DFT results

Calculations on Pb$_3$Ti$_2$O$_7$ [I4/mmm, no. 139] (using the Pb$_3$Zr$_2$O$_7$ cell parameters) with GGA-PBEsol yield a mean NN distance of 2.161 Å and an average of the 6 shortest interatomic distances from the Ti site of 2.024 Å. Calculations on FeCo2Ni [C2/m] (-1.5% uniaxial strain along [010]) with GGA-PBE yield a d$_{max}$ from Ni to its first coordination shell of 2.524 Å and an average transverse strain of 0.470 %. Calculations on WMoRh6 [P-6m2] with GGA-PBE yield an average volume per atom of 14 A^3/atom. With r2SCAN meta-GGA, we obtain for beta-Si$_3$N$_4$ a CBM effective mass of 0.50 m₀. Experimentally, Si3N4 (amorphous) has an electron mass of 0.5 m_e (film, approximate value). Calculations on Ti$_2$CuNiAl$_8$ [P4/mmm, no. 123] with SevenNet-l3i5 (machine-learned potential) yield a single-crystal elastic constant C44 of 51.85 GPa. Calculations on MgSc [R-3m] with PET-OMat-S (machine-learned potential) yield a formation energy from the elements of 0.0 eV/atom. Calculations on beta-SiC with GGA-PBEsol yield an average volume per atom of 10 A^3/atom. When it is measured, the volume is 10.35 Å³/atom (diffraction). With GGA-PBEsol, we obtain for a 2D sheet of PtS$_2$ (ε$_{biax}$ = +2% in plane) a computed E$_g$ (direct) of 1.736 eV.